formula	space group	system	theory	cell volume per atom [A^3/atom]	expt.
PtNi	Pmmn, #59	-	EAM (force field)	12.7	-
rock-salt RbI	Fm-3m, #225	at 0.5 GPa	SevenNet-l3i5 (machine-learned potential)	50.2	RbI (Fm-3m) at ambient pressure: volume 49.21 Å³/atom (diffraction)
HfRu2VO8	P-4m2, #115	-	r2SCAN	12.2	-
SnPtS3Se	Ima2, #46	-	SevenNet-0 (machine-learned potential)	24.0	-